Formula  Symmetry  Case  Method  Remark  Result  experimental value
Sc8Pt4Cu2ZnCd  P2/m, monoclinic  biaxially strained by -2.4% in the (001) plane, cell otherwise fixed  PBEsol  -  density of states within about 0.4 eV of the Fermi level 0.645 states/eV per atom; energy relative to the unstrained cell 18.36 meV/atom; mean in-plane stress, positive in tension -7.447 GPa  -
CaZnC2O6  R-3, rhombohedral  -  PBEsol  -  static dielectric constant 9.9  -
Ge4SSe2Te  R3m, rhombohedral  -  PET-MAD-S 1.6 (machine-learned potential)  -  shear modulus (Hill average) 22.30 GPa; Young's modulus (Hill average) 54.17 GPa; elastic constant C11 84.59 GPa; elastic constant C12 23.79 GPa; elastic constant C13 23.19 GPa; elastic constant C33 26.28 GPa  -
SbNO  I212121  -4.5% uniaxial strain along [001]  HSE06+BSE  doubtful: the reference from which the result counts may be unsound  binding energy of the lowest direct exciton 0.585 eV  -
ordered NbS0.5Se1.5  P3m1, trigonal  -  r2SCAN-L  doubtful: it includes the strain energy of another functional's geometry  formation energy -1.00 eV/atom  -
Ni2CuGa  P4/mmm, tetragonal  in the Ni2CuSn lattice  SCAN+rVV10  doubtful  mean Fermi velocity 3.117 10⁵ m/s  -
Cs4CdZnSi2  C2/m, monoclinic  -  HSE06  -  computed band gap 0.85 eV  -
Fe3CoPdCu  P3m1, trigonal  -  PET-OMat-S (machine-learned potential)  -  shear modulus (Hill average) 48.13 GPa; Young's modulus (Hill average) 131.6 GPa; elastic constant C11 276.4 GPa; elastic constant C12 126.7 GPa; elastic constant C13 96.29 GPa; elastic constant C33 289.3 GPa  -
La2Au2AlInGa4  Pmm2, orthorhombic  -  r²SCAN  -  elastic Debye temperature 271.0 K  -
CaGe2S3  I4/mmm, tetragonal  in the CaSn2S3 lattice  WC  -  computed smallest direct gap 0.849 eV  -
In2Se5  Cc, monoclinic  -  rev-vdW-DF2  -  hole mass (harmonic mean over directions) 1.021 m_e  -
Co6Ni2AgAl6  Fmmm, orthorhombic  -  r²SCAN  -  computed band gap 0.00 eV  -
CrAg3Se4  P-43m  -  PBEsol  -  density of states within about 0.2 eV of the Fermi level 0.482 states/eV per atom; spin polarisation near the Fermi level 65.41 %; largest spin moment on one atom 1.537 μB  -
C7H3F2Sb  P21/m  -  rVV10  -  volume 13.1 Å³/atom  -
Mg4HfSiO8  P3m1  -  r²SCAN  -  onset of strong absorption (10 per μm) 6.522 eV; reflectance at 589 nm 7.713 %; refractive index at 589 nm 1.769; extinction coefficient at 589 nm 0.000; refractive index at 193 nm 2.171; extinction coefficient at 193 nm 0.143  -
LuPd4  I4/m  -  PBEsol  -  bulk modulus 160 GPa  -
rocksalt CoO  Fm-3m, cubic  -  PBEsol  not the ground state  computed band gap 0.00 eV  -
Al3Cu7  Cm, monoclinic  -  PET-OMat-S (machine-learned potential)  -  lowest optical phonon at the zone centre (negative if imaginary) 64.16 cm⁻¹  -
MgLi2SiSe4  I-42m, tetragonal  -  r²SCAN  -  formation energy -1.14 eV/atom  -
LaGaO3  Imma, orthorhombic  -  TM  -  computed band gap 3.69 eV  LaGaO3 (Pnma): band gap = 4.4 eV
Cu3Ga2  P-3m1, trigonal  -  PBEsol  -  volume 13.8 Å³/atom  -
WAu4  I4/m, tetragonal  -  PBEsol  -  density of states within about 0.2 eV of the Fermi level 0.950 states/eV per atom; shear modulus (Hill average) 38.60 GPa; Young's modulus (Hill average) 109.0 GPa; elastic constant C11 249.3 GPa; elastic constant C12 189.2 GPa; elastic constant C13 187.4 GPa  -
FeSn2C6P6  P-31m, trigonal  -  LDA  doubtful: the gap is so narrow that the bands may be inverted  hole mass (harmonic mean over directions) 0.359 m_e  -
PdTeO3  P21/m, monoclinic  biaxial ε_∥ = +1%, (001) plane  HSE06  -  computed band gap 2.13 eV  -
Ca6SnSiO2  P4/mmm, tetragonal  biaxial ε_∥ = -1.2%, (110) plane  r²SCAN  doubtful: the gap is so narrow that the bands may be crossed or inverted  computed smallest direct gap 0.021 eV  -
BaGdGe2  Cmcm, orthorhombic  -  HSE12s  -  magnetic moment 1.96 μB/atom  -
Cs4Li3AgTi2Te8  C2, monoclinic  biaxially strained by +2% in the (001) plane, cell otherwise fixed  r²SCAN  -  hole mass (harmonic mean over directions) 0.944 m_e; energy relative to the unstrained cell 3.044 meV/atom; mean in-plane stress, positive in tension 0.677 GPa  -
Al2O3  Pnma  -  r2SCANh  -  computed band gap 5.14 eV  Al2O3 (phase not stated): band gap = 9.0 eV (approximate)
TaW7  Immm, orthorhombic  -  GAM  -  density of states within about 0.2 eV of the Fermi level 0.302 states/eV per atom  -
C14 TiCr2  -  -  PBEsol  -  density of states within about 0.4 eV of the Fermi level 0.760 states/eV per atom  -
ZrSe2O6  P-3m1, trigonal  biaxially strained by +3% in the (0001) plane, cell otherwise fixed  MACE-MPA-0+D3(BJ) (machine-learned potential)  -  energy relative to the unstrained cell 16.02 meV/atom; mean in-plane stress, positive in tension 5.040 GPa  -
PbCd2SeTe2  P3m1, trigonal  at a pressure of 2 GPa  PBEsol  -  hole mass (harmonic mean over directions) 0.305 m_e  -